Hg6SSe4Te [P3m1] by AM05 (remark: doubtful: it includes the strain energy of another functional's geometry) -> E_form -0.18 eV/atom
Bi2ScSbSe2Te4, freestanding sheet, biaxially strained in plane by +6% by HSE06 -> calculated VBM–CBM gap 1.16 eV
LiCu4PBi2 [No. 123] by PET-MAD-S 1.6 (machine-learned potential) -> volume 21.1 A^3/atom
AgIn [No. 12], +3% (001) biaxial strain by r²SCAN -> lattice parameter a 5.137 Å, b 3.798 Å, lattice constant c 4.747 Å, theoretical density 8.494 g/cm³, ⟨dNN⟩ 2.841 Å, min. In–1NN distance 2.841 Å
CsCl-type RuAl by SevenNet-0 (machine-learned potential) -> volume 13.6 A^3/atom; vs expt.: volume = 13.39 Å³/atom (diffraction)
YFeNi4Se8 [No. 216] by PBEsol -> calculated VBM–CBM gap 0.00 eV
InAuSb2 [P3m1], on the lattice of InGaSb2 by PET-OMAD-S (machine-learned potential) (remark: without LO-TO splitting) -> highest-frequency Γ mode without LO–TO splitting 160 cm-1
HfSeTe [No. 8], Cm ordering, 54% unlike pairs by PBE+D3(BJ) -> E_form -1.06 eV/atom
GeSe, freestanding sheet, biaxially strained in plane by -1.5% by PET-OMat-S (machine-learned potential) (remark: doubtful: it relaxed to a cell whose proportions differ from the given one's by over 8%; without LO-TO splitting) -> highest-frequency Γ mode without LO–TO splitting 228 cm-1
MoVS2Te2 [No. 156], +1.5% strain along the [1-100] axis, no transverse cell relaxation by PBE+D3(BJ) -> density of states within about 0.2 eV of the Fermi energy 0.302 states/eV per atom, spin polarization ratio near the Fermi energy -58.01 %, highest spin magnetic moment among all atomic sites 0.601 μB, energy difference ΔE with respect to the unstrained lattice 2.263 meV per atom, uniaxial tensile stress (negative in compression) 2.246 GPa
B3 AlP, lattice fixed to that of GaP by PBE -> mean electronic dielectric constant ε∞ 8.154, n∞ (orientational average) 2.856, birefringence Δn (ne − no) 0.000; vs expt.: unstrained AlP (F-43m): electronic permittivity = 7.54; unstrained AlP (zincblende, F-43m): refractive index = 3 (at 500 nm)
Al4Zr2C5 [No. 166], -1.5% (0001) biaxial strain by r²SCAN -> volume 11.7 A^3/atom; vs expt.: unstrained Al4Zr2C5 (R3m): volume = 11.86 Å³/atom (diffraction)